When SnS2 [I-42d] is calculated with GW (G₀W₀@PBE), the theoretical E<sub>gap</sub> is 2.6 eV. Experiment gives SnS2 (CdI2 type, P-3m1) a band gap of 2.21 eV (indirect, optical absorption). We ran PBE+U on NiNaAs<sub>3</sub>O<sub>9</sub> [P-6c2] and found that its net magnetic moment μ is 0.0 μB per atom. When hcp Zn [P63/mmc] is calculated with DFT (r2SCAN), the cell volume per atom is 15 Å³ per atom. As measured, it has a volume of 15.21 Å³/atom (diffraction). When VBa<sub>3</sub>LiO<sub>6</sub> [R-3c] is calculated with PBE+U, the enthalpy of formation is -2.8 eV per atom. When WMo2N3 [Cmc21] (+1.5% biaxial strain in the (001) plane, other dimensions held) is calculated with DFT (PBEsol), the near-Fermi-level density of states (DOS, window half-width ≈ 0.4 eV) is 0.469 states/eV per atom, the total energy per atom referenced to zero strain is 11.16 meV/atom and the mean in-plane normal stress in the tension-positive convention is 12.05 GPa. When Sr<sub>2</sub>CP<sub>2</sub>Cl<sub>2</sub> [C2/m] is calculated with PET-OMat-S+D3(BJ) (machine-learned potential), the enthalpy of formation is -1.3 eV per atom. When GeSi3O8 [C2/m] (+2% biaxial strain in the (100) plane) is calculated with DFT (PBEsol), the hole effective mass (harmonic mean over directions) is 1.271 m0, the total energy per atom referenced to zero strain is 10.50 meV/atom and the mean in-plane normal stress in the tension-positive convention is 10.47 GPa. When CuSnO<sub>2</sub> [P4/nmm] is calculated with PW91, the near-Fermi-level density of states (DOS, window half-width ≈ 0.2 eV) is 0.377 states/eV per atom. When La<sub>2</sub>S<sub>2</sub>Te [I4/mmm] (at 4 GPa) is calculated with DFT (PBE), the hole effective mass (harmonic mean over directions) is 0.330 m0. When HfSn2GeO8 [Cmm2] is calculated with DFT (r2SCAN), the hole effective mass (harmonic mean over directions) is 1.603 m0. We ran hybrid DFT (HSE06) on a 2D sheet of ZrSSe and found that its theoretical E<sub>gap</sub> is 1.3 eV. We ran HSE03 on scandium orthoaluminate [R3c] and found that its theoretical smallest direct gap is 6.490 eV. We ran DFT (r2SCAN) on MnSbSe<sub>2</sub>I [C2/m] (spins ferromagnetic) and found that its theoretical E<sub>gap</sub> is 1.0 eV. We ran DFT-LDA on Al<sub>2</sub>Ga<sub>4</sub>P<sub>3</sub>As<sub>3</sub> [P3m1] and found that its effective mass of electrons is 0.11 m0. We ran PBE+D3(BJ) on Ga<sub>4</sub>InAs<sub>2</sub>Sb<sub>3</sub> [I-4m2] (+2.4% biaxial strain in the (001) plane, other dimensions held) and found that its theoretical E<sub>gap</sub> is 0.0 eV. We ran rev-vdW-DF2 on W3MoS4Te4 [P3m1] (remark: doubtful: the gap is so narrow that the bands may be crossed or inverted) and found that its theoretical E<sub>gap</sub> is 0.0 eV. We ran PBE+D3(BJ) on simple cubic elemental antimony (at 1 GPa) and found that its Hill-averaged Poisson ratio is 0.329. Experiment gives Sb (rhombohedral, R-3m) at ambient pressure a Poisson's ratio of 0.33 (polycrystal, derived from measured elastic moduli). We ran SevenNet-0 (machine-learned potential) on Ti<sub>2</sub>GaCuO<sub>6</sub> [R3] (+0.8% uniaxial strain along [1-100]) and found that its cell volume per atom is 11 Å³ per atom. We ran DFT-LDA on molybdenum mononitride [P6<sub>3</sub>/mmc] and found that its near-Fermi-level density of states (DOS, window half-width ≈ 0.2 eV) is 0.376 states/eV per atom. We ran PET-OMAD-S+D3(BJ) (machine-learned potential) on Cd<sub>3</sub>F<sub>2</sub>Br<sub>2</sub>Cl<sub>2</sub> [Fmmm] and found that its cell volume per atom is 27 Å³ per atom. We ran SevenNet-0 (machine-learned potential) on CoNiIn5Sn [P4mm] (at 1.5 GPa) and found that its cell volume per atom is 21 Å³ per atom. When ZnMgO<sub>2</sub> [R3m] (+2.4% biaxial strain in the (0001) plane) is calculated with DFT (r2SCAN) (remark: without LO-TO splitting), the top zone-centre optical mode is 540 cm⁻¹. When InF3 [Pm-3m] (-3% biaxial strain in the (110) plane) is calculated with GW (G₀W₀@PBE), the theoretical E<sub>gap</sub> is 7.3 eV. When unstrained InF3 (R-3c) is measured, the band gap is 8.2 eV. When PbHfBa<sub>2</sub>O<sub>6</sub> [P4/mmm] (+3% biaxial strain in the (001) plane, other dimensions held) is calculated with DFT (PBE) (remark: without LO-TO splitting), the top zone-centre optical mode is 615 cm⁻¹. We ran DFT-LDA on ordered Zr$_{0.5}$Ti$_{0.5}$CoP [P$\bar{4}$m2] (remark: doubtful) and found that its effective mass of electrons is 1.87 m0. We ran DFT (r2SCAN) on SnVSe<sub>4</sub> [P-3m1] and found that its net magnetic moment μ is 0.2 μB per atom. When 4H-carborundum (-1.5% biaxial strain in the (10-10) plane) is calculated with GW (G₀W₀@PBEsol), the theoretical smallest direct gap is 4.246 eV. In experiments on unstrained SiC (3C, F-43m), the smallest direct gap is 6.0 eV (298 K). We ran DFT (PBE) on Fe<sub>2</sub>BiSbO<sub>6</sub> [Cm] (-1% biaxial strain in the (100) plane) and found that its cell volume per atom is 14 Å³ per atom. When Fe<sub>5</sub>Y [P6/mmm] (-1% biaxial strain in the (0001) plane) is calculated with DFT (PBEsol), the strain perpendicular to the (0001) plane is 0.632 %. We ran TPSS on Sn<sub>2</sub>Hf<sub>4</sub>SiGeO<sub>16</sub> [P-4m2] and found that its theoretical smallest direct gap is 3.493 eV. We ran DFT (PBEsol) on PdCoPt [Imm2] and found that its theoretical E<sub>gap</sub> is 0.0 eV. We ran DFT (PBEsol) on SnSi<sub>2</sub>O<sub>6</sub> [C2] (-1.5% uniaxial strain along [100]) and found that its lowest ω<sub>opt</sub>(Γ) (< 0 if imaginary) is 111.3 cm⁻¹.